- TiTaRu2 in Fm-3m: GGA-PBEsol intrinsic (phonon-limited) resistivity along the easy transport direction at 300 K 38.02 uOhm cm, resistivity anisotropy ρ$_{max}$/ρ$_{min}$ 1.00, phonon-limited electrical resistivity at 77 K from the Ziman formula 5.92 uOhm cm, temperature coefficient of the phonon-limited resistivity at 300 K 0.36 % per K, Drude relaxation time at 300 K 5.0 fs, Drude plasma frequency ω$_{p}$ from PBEsol 5.05 eV
- TlBa$_{2}$TeO$_{6}$ in I4/m: r²SCAN formation energy -1.98 eV per atom
- Au3PbGe in P4mm: GGA-PBE volume per atom 22.1 A^3/atom
- RbScTe$_{2}$ in R$\bar{3}$m: r²SCAN magnetization M 0.00 μB per atom
- TaRuSb in F-43m: PET-OMAD, Reuss's bound at 300 K (on a structure that the potential relaxed and DFT didn't) MLFF Reuss bound on the bulk modulus at T = 300 K 176 GPa
- BaMgGa in P$\bar{6}$2m: r²SCAN formation energy -0.30 eV per atom
- InGe$_{4}$SeBr$_{2}$ in P$\bar{3}$m1: r2SCAN+rVV10 magnetization M 0.00 μB per atom
- KOCN in Ima2: r2SCAN+rVV10 (remark: without LO-TO splitting) top zone-centre optical mode 2212 cm^-1
- Sc2TcCu in Fm-3m: r²SCAN ρ$_{ph}$(300 K) along the best-conducting direction (r2SCAN) 11.45 uOhm cm, maximum-to-minimum directional resistivity ratio from the r²SCAN functional 1, electrical resistivity due to phonon scattering at 77 K, calculated with Ziman's formula and the r2SCAN functional 1.56 uOhm cm, temperature coefficient of the phonon-limited resistivity at 300 K in r2SCAN 0.371 % per K, Drude mean free time of electrons at 300 K from the r2SCAN functional 21.9 fs, intraband plasma energy at the r2SCAN level 4.42 eV
- CsLa(SeO$_{4}$)$_{2}$ in P2$_{1}$/c: HSE06, on the structure from r2SCAN, of the electrons alone, at long wavelengths HSE06 refractive index 1.654, HSE06 birefringence 0.111
- GaPO$_{4}$ in I$\bar{4}$: r2SCAN+rVV10 maximum electromechanical coupling coefficient k_t² 3.4 %, maximum longitudinal piezoelectric strain coefficient 6.7 pC/N, maximum longitudinal piezoelectric constant e$_{33}$ 0.30 C m⁻², maximum effective transverse piezoelectric coefficient e$_{31}$,f 0.50 C m⁻², piezoelectric voltage coefficient g$_{33}$ along the direction of its maximum 152.1 mV m/N, maximum piezoelectric energy-harvesting FOM (e$_{31}$,f)²/(ε_0ε_r) 5.9 GPa
- O3-NaRhO$_{2}$: HSE calculated minimum direct energy gap 3.37 eV [lab value: band gap 1.8 eV (298 K, UV-vis diffuse reflectance)]